Calculated properties

[GFN1-xTB (tight binding)] ordered PbSe0.5Te0.5 (R-3m, #166): mean atomic volume = 28 Å³/atom
[PET-OMat-S (machine-learned potential)] RuCo3Si8 (Cmmm), at 2.5 GPa: mean atomic volume = 13 Å³/atom
[GGA-PBEsol] ordered Sn0.5Ge0.5Se0.5Te0.5 (Amm2, #38): mean atomic volume = 26 Å³/atom
[MACE-MPA-0 (machine-learned potential)] ordered Ta0.25Nb0.75N (Imm2, #44), (001)-plane biaxial strain: +2.4%: mean atomic volume = 11 Å³/atom
[rSCAN] CsCl-type YMg: mean atomic volume = 28 Å³/atom [observed: volume 27.65 Å³/atom (diffraction)]
[LDA] ZnB4Ge (Pmmm, #47), at 9 gigapascals: mean atomic volume = 9 Å³/atom
[MACE-MPA-0+D3(BJ) (machine-learned potential)] HfGeO4 (P-421m, #113): mean atomic volume = 11 Å³/atom [observed: HfGeO4 (I41/a): volume 10.34 Å³/atom (diffraction)]
[PET-MAD-S 1.6 (machine-learned potential)] Sn6GePb9 (R3m, #160): mean atomic volume = 38 Å³/atom
[LDA] Ag3In3SnSb (Pm), +1.2% biaxial strain in the (010) plane: mean atomic volume = 23 Å³/atom
[rev-vdW-DF2] SnW3Se8 (Pmm2, #25): mean atomic volume = 23 Å³/atom
[GGA-PBEsol] ordered PbS0.25Se0.5Te0.25 (Cm, #8), (100)-plane biaxial strain: -1.5%: mean atomic volume = 28 Å³/atom
[PET-OMat-S (machine-learned potential)] Sn4PbS5 (I4/mmm, #139): mean atomic volume = 25 Å³/atom
[rev-vdW-DF2] VW3S7Se (P3m1): mean atomic volume = 18 Å³/atom
[LDA] ordered Mg0.5Zn0.5SiO3 (R3, #146): mean atomic volume = 9 Å³/atom
[r²SCAN] hexagonal close-packed Ag: mean atomic volume = 17 Å³/atom [observed: volume 17.81 Å³/atom (diffraction)]
[MS2] YLuO3 (P3m1, #156): mean atomic volume = 13 Å³/atom
[GGA-PBE] ordered Ge0.5Si0.5O2 (P21, #4), (001)-plane biaxial strain: +0.75%: mean atomic volume = 16 Å³/atom
[GGA-PBEsol] Au7AgO4 (P2/m, #10): mean atomic volume = 17 Å³/atom
[PET-MAD-S 1.6 (machine-learned potential)] ordered Sn0.5Si0.5O2 (C2221, #20): mean atomic volume = 16 Å³/atom
[LDA] half-Heusler PdMnSb, FM state: mean atomic volume = 18 Å³/atom [observed: PdMnSb (F-43m): volume 20.16 Å³/atom (diffraction)]
[LDA] trigonal Te, under uniaxial strain of -2% in the [11-20] direction: mean atomic volume = 31 Å³/atom [observed: unstrained Te (P3121): volume 34.00 Å³/atom (diffraction)]
[GGA-PBE] RuCoSi4 (R-3m), at 8 GPa: mean atomic volume = 13 Å³/atom
[MACE-MPA-0 (machine-learned potential)] AlMg10As (Amm2, #38), under uniaxial strain of -2.4% in the [010] direction: mean atomic volume = 22 Å³/atom
[PET-MAD-S 1.6+D3(BJ) (machine-learned potential)] ordered In0.5Sc0.5N (C2/m, #12): mean atomic volume = 12 Å³/atom